Computed values

crystal  symmetry  system  theory  result  lab value
double perovskite barium iron molybdate  Fm-3m  -  r2SCAN meta-GGA  maximum spin magnetic moment on a single atom 3.920 μ_B  ordered moment = 4.1 μB (for Fe, give or take 0.1, at 10 K, by neutron diffraction, on a powder)
ordered InSe0.5S0.5  R3m  +0.75% uniaxial strain along [0001]  PET-OMat-S+D3(BJ) (machine-learned potential)  E_strain 0.133 meV per atom; uniaxial stress (tension positive) 0.195 GPa  -
ordered Mo0.5W0.5S2  P-6m2  -  DFT-LDA  wavenumber of the lowest-lying optical phonon at the Brillouin zone centre (negative if imaginary) 32.63 cm^-1  -
ordered In0.5Ga0.5P0.5As0.5  P3m1  +2.4% biaxial strain in the (0001) plane  DFT-LDA  mean atomic volume 24 Å³ per atom  -